First-principles data

With OFR2, we obtain for trigonal Nb2MoSe4Te2 in P3m1 (-1% [1-100] uniaxial strain) a DOS within ~0.2 eV of E_F of 0.790 states/eV per atom.
Calculations on monoclinic Sn3Sc6Te11Se in Cm with rev-vdW-DF2 (remark: doubtful) yield an electron band mass of 1.21 m₀.
Calculations on monoclinic Mg2Ge3 in C2/m with PET-OMat-S (machine-learned potential) (remark: doubtful: it relaxed to a cell whose proportions differ from the given one's by over 8%) yield a ΔE_f of 0.01 eV per atom.
Calculations on tetragonal CoGe2 in P42/mnm (biaxially strained by +3% in the (001) plane) with PET-OMat-S (machine-learned potential) yield a volume per atom of 17.6 Å3/atom.
With r2SCAN, we obtain for TaMo4 in C2/m an avg. NN distance at the Ta site (8 neighbors) of 2.767 Å.
With optB88-vdW, we obtain for C6H12N2Te4Sn in C2/c a hole effective mass (harmonic mean over directions) of 0.864 m₀.
Calculations on rhombohedral MgCd6S7 in R3m with HSE06 yield a calculated smallest direct gap of 2.348 eV.
With LDA, we obtain for tetragonal Ni5AlSe2 in I4/mmm a R at 589 nm of 61.70 %, an index of refraction at 589 nm of 2.615, a k (589 nm) of 3.774, an index of refraction at 193 nm of 1.707 and a k (193 nm) of 1.628.
Calculations on Nb2BiS6 in C2/m (-0.5% biaxial strain in the (001) plane) with HSE12s yield a DOS within ~0.2 eV of E_F of 0.101 states/eV per atom.
Calculations on CsHgInCl6 in P312 with GW (G0W0 from HSE06) yield a calculated VBM–CBM gap of 5.61 eV.
With SG4, we obtain for tetragonal AlW8 in I4/mmm a volume per atom of 15.6 Å3/atom.
With HSE06+D3(BJ), we obtain for B3N2P in Fmm2 a calculated VBM–CBM gap of 1.24 eV.
With r2SCAN, we obtain for La2MnPt3As4 in P-4m2 (spins alternating (110) planes) a volume per atom of 19.9 Å3/atom.
Calculations on cubic FePt in Pm-3m with r2SCAN+SOC (remark: not the ground state) yield a DOS within ~0.2 eV of E_F of 1.118 states/eV per atom, a largest on-site spin moment of 3.276 Bohr magnetons, a largest single-atom μ_orb (magnitude) of 0.081 Bohr magnetons and an energy difference ΔE with respect to the P4/mmm phase of 156.9 meV atom⁻¹. Experiment gives FePt (CuAuI type, P4/mmm) an ordered moment of 2.8 μB (for Fe, 300 K, atomically ordered).
With MACE-MPA-0 (machine-learned potential), we obtain for tetragonal Ti5WNi4 in P4/mmm a ΔE_f of -0.30 eV per atom.
With PBEsol, we obtain for monoclinic Ge3SiC in Cm a DOS within ~0.2 eV of E_F of 0.063 states/eV per atom.
Calculations on tetragonal CoSn2 in I4/mcm (+2% [100] uniaxial strain) with PBEsol+DMFT yield a max. long-lived d moment (PM state) of 0.189 Bohr magnetons, a largest instantaneous d-shell magnetic moment of 1.401 Bohr magnetons and a quasiparticle mass enhancement of 1.373.
With LDA, we obtain for monoclinic Ge2H12B2N2 in P21/c (remark: doubtful) a hole effective mass (harmonic mean over directions) of 3.035 m₀.
With r2SCAN, we obtain for orthorhombic RhPb2 in Fddd (in the RhIn2 lattice) a DOS within ~0.4 eV of E_F of 0.488 states/eV per atom.
With SevenNet-0 (machine-learned potential), we obtain for hexagonal CoCu15 in P-6m2 a lowest optical-branch frequency at the BZ center (negative for an imaginary mode) of 73.98 cm⁻¹.
Calculations on monoclinic SrMg3SnN4 in Cm with r2SCAN yield a unit-cell parameter a of 12.08 Å, a lattice parameter b of 3.454 Å, a lattice constant c of 8.524 Å, a mass density of 4.383 g cm⁻³, a mean nearest-neighbour (NN) spacing of 2.122 Å and an interaxial angle β in the conventional cell of 134.4 deg.
With SCAN, we obtain for CsCl-type PdIn a R at 589 nm of 43.10 %, an index of refraction at 589 nm of 1.608, a k (589 nm) of 2.122, an index of refraction at 193 nm of 1.823 and a k (193 nm) of 2.175.
With r2SCAN+SOC, we obtain for NbW2Mo8 in C2/m a DOS within ~0.4 eV of E_F of 0.505 states/eV per atom.
With HSE12s, we obtain for trigonal PtTe2 in P-3m1 (biaxially strained by -2% in the (0001) plane) a calculated VBM–CBM gap of 0.00 eV. In experiments on PtTe2 (layered 1T, P-3m1), the band gap is 0.5 eV (monolayer, scanning tunneling spectroscopy).